{"compound": "lacunar spinel Mo₄AlS₈", "space_group": "F-43m, cubic", "system": "biaxially strained by -0.75% in the (001) plane", "method": "DFT-PBEsol", "net magnetic moment [μB/atom]": 0.0}
{"compound": "B2 NiMn", "space_group": "Pm-3m", "method": "DFT-PBEsol", "net magnetic moment [μB/atom]": 2.2}
{"compound": "LaTiO3", "space_group": "P-3m1", "system": "at 10 GPa", "method": "DFT-PBE", "net magnetic moment [μB/atom]": 0.1, "observed": "LaTiO3 (phase not stated) at ambient pressure: saturation moment per atom 0.0014 μB (polycrystal, 4.2 K, weak ferromagnet, approximate value)"}
{"compound": "CaCrSnO₅", "space_group": "C2/c, monoclinic", "method": "PBE+U", "net magnetic moment [μB/atom]": 0.2}
{"compound": "Pd₂FeCo", "space_group": "Pmm2, orthorhombic", "method": "DFT (LDA)", "net magnetic moment [μB/atom]": 1.3}
{"compound": "α-HFeO₂", "system": "+1.5% (001) biaxial strain, out-of-plane dimension fixed", "method": "DFT-PBE", "remark": "not the ground state", "net magnetic moment [μB/atom]": 1.2}
{"compound": "PdPtNi₆", "space_group": "P4/mmm, tetragonal", "method": "DFT-PBE", "net magnetic moment [μB/atom]": 0.6}
{"compound": "bcc Fe", "method": "DFT-PBEsol", "net magnetic moment [μB/atom]": 2.1, "observed": "saturation moment per atom 2.22 μB (from saturation magnetisation)"}
{"compound": "PbMnI4", "space_group": "R-3m", "method": "DFT (LDA)", "net magnetic moment [μB/atom]": 0.8}
{"compound": "NiHfO₃", "space_group": "R3c, rhombohedral", "method": "hybrid DFT (HSE06)", "net magnetic moment [μB/atom]": 0.0}
{"compound": "VCl", "space_group": "Fm-3m, cubic", "method": "HSEsol", "remark": "not the ground state", "net magnetic moment [μB/atom]": 2.0}
{"compound": "Mn₂SeTe", "system": "atomically thin sheet", "method": "hybrid DFT (HSE06)", "net magnetic moment [μB/atom]": 1.4}
{"compound": "W3MoFe8", "space_group": "P3m1", "method": "DFT (r2SCAN)", "net magnetic moment [μB/atom]": 1.6}
{"compound": "LaGdV₂O₆", "space_group": "P4/mmm, tetragonal", "method": "HSE03", "remark": "not the ground state; doubtful", "net magnetic moment [μB/atom]": 1.1}
{"compound": "MoMnB2", "space_group": "I41md", "method": "DFT-PBE", "net magnetic moment [μB/atom]": 0.5}
{"compound": "VFeTiO₅", "space_group": "Cm, monoclinic", "method": "hybrid DFT (HSE06)", "net magnetic moment [μB/atom]": 0.0}
{"compound": "K₄PtNi", "space_group": "R-3m, rhombohedral", "system": "uniaxial [1-100] strain of -1%", "method": "DFT-PBEsol", "net magnetic moment [μB/atom]": 0.0}
{"compound": "Zr4Co13C4", "space_group": "Cmmm", "method": "DFT-PBE", "net magnetic moment [μB/atom]": 0.2}
{"compound": "Ca6MnFe3O12", "space_group": "C2", "method": "PBE+U", "net magnetic moment [μB/atom]": 0.0}
{"compound": "antiperovskite Fe₃ZnN", "method": "DFT (r2SCAN)", "net magnetic moment [μB/atom]": 1.4, "observed": "saturation moment per atom 0.9576 μB (5 K, magnetometry)"}
{"compound": "Mg₃Mn₄O₇", "space_group": "Immm, orthorhombic", "system": "biaxially strained by -1.2% in the (100) plane", "method": "DFT-PBEsol", "net magnetic moment [μB/atom]": 1.3}
{"compound": "MnNiS₂", "space_group": "Fd-3m, cubic", "method": "vdW-DF-cx", "remark": "doubtful", "net magnetic moment [μB/atom]": 0.7}
{"compound": "Mn2GaAl2Pb", "space_group": "P4mm", "system": "on the lattice of Mn2GaAl2Ge", "method": "DFT (LDA)", "net magnetic moment [μB/atom]": 0.6}
{"compound": "hexagonal perovskite RbNiCl₃", "system": "biaxially strained by -3% in the (0001) plane", "method": "DFT-PBE", "net magnetic moment [μB/atom]": 0.4}